Q: What does DFT (r2SCAN) give for RaReO3 in Pm-3m?
A: The calculated least direct gap is 1.64 eV.

Q: What does DFT (r2SCAN) give for Li2NdIn in Fm-3m?
A: The mean linear thermal expansion at 300 K in the full quasi-harmonic approximation by r2SCAN is 21.8 10⁻⁶/K and the share of the positive part of the expansion at 300 K that modes with a negative Grüneisen parameter cancel, by r2SCAN is 0.0 %.

Task: estimate the DFT (PBE) result for B2Os3Zr in #191.
Answer: density 14.53 g/cm³, energy above competing phases 178 meV/atom, cohesive energy 7.65 eV/atom and states at Fermi level 0.72 per eV per atom

Task: estimate the DFT (PBE) result for K2CO3 in P63/mmc.
Answer: energy of formation -1.77 eV/atom
Measurements on K2CO3 (P21/c) find a formation enthalpy of -1150.2 kJ/mol (powder, 298.15 K, solution calorimetry).

Q: What does DFT (r2SCAN) give for KNaNbNdO5 in #129?
A: The energy of formation is -2.90 eV/atom.

Task: estimate the r2SCAN+U result for RbNiF4 in P-62m.
Answer: largest atomic moment 0.92 μB, magnetisation 0.00 T and lead of parallel spins over the best other order -60 meV per magnetic atom

Q: What does DFT (PBEsol) give for CoLuY2 in #62?
A: The net moment is 0.00 μB/atom.

Task: estimate the r2SCAN+U result for FeNiO5S in #15.
Answer: largest atomic moment 3.39 μB, magnetisation 0.00 T and lead of parallel spins over the best other order -26 meV per magnetic atom

Q: What does hybrid DFT (HSE06) give for Al4HfO8 in #12?
A: The calculated band gap is 5.55 eV.

Q: What does DFT (r2SCAN) give for Au3InKNa in #160?
A: The net moment is 0.00 μB/atom.

Task: estimate the r2SCAN+D4 result for Ag3PS4 (silver thiophosphate) in #31.
Answer: energy of formation -0.27 eV/atom

Q: What does r2SCAN+rVV10 give for Th(PO4)Cl in Pbcm?
A: The volume is 17.5 Å³/atom.

Q: What does r2SCAN+rVV10 give for Cu2HfTe3 in #12?
A: The density is 7.70 g/cm³, the energy above competing phases is 87 meV/atom, the cohesive energy is 4.20 eV/atom and the states at Fermi level is 0.06 per eV per atom.

Q: What does r2SCAN+U give for LiNiO4Sb in #74?
A: The density is 5.33 g/cm³ and the energy above competing phases is 2 meV/atom.

Task: estimate the DFT (r2SCAN) result for As2Li2Si in #43.
Answer: density 3.27 g/cm³, energy above competing phases -7 meV/atom and cohesive energy 3.21 eV/atom

Q: What does DFT (r2SCAN) give for C2MgTi3 in #194?
A: The shear modulus is 63 GPa and the Young's modulus is 161 GPa.

Task: estimate the r2SCAN+D4 result for (As2I4)(NH3) in P1.
Answer: energy of formation -0.23 eV/atom

Task: estimate the DFT (r2SCAN) result for BeOs2SiV4 in #5.
Answer: calculated band gap 0.00 eV

Task: estimate the DFT (r2SCAN) result for AcEuO3 in #62.
Answer: calculated band gap 0.37 eV

Task: estimate the DFT (r2SCAN) result for Sc3BeSi5 in P-62m.
Answer: energy of formation -0.50 eV/atom

Q: What does DFT (r2SCAN) give for AsLiMn in #70?
A: The largest atomic moment is 4.05 μB, the magnetisation is 0.00 T and the lead of parallel spins over the best other order is -362.2 meV per magnetic atom.
Experiment gives AsLiMn (P4/nmm) an ordered moment of 3.72 μB (for Mn, at 1.6 K, by neutron diffraction, on a powder).

Q: What does DFT (PBE) give for B6BeZr in #225?
A: The density is 2.01 g/cm³, the energy above competing phases is 2432 meV/atom, the cohesive energy is 3.88 eV/atom and the states at Fermi level is 0.53 per eV per atom.

Task: estimate the r2SCAN+rVV10 result for Co3Hf3SbTe3 in R3m.
Answer: energy of formation -0.65 eV/atom

Task: estimate the TASK result for CsCuTe3Zr in #63.
Answer: calculated excess of the least direct gap over the band gap in TASK 0.00 eV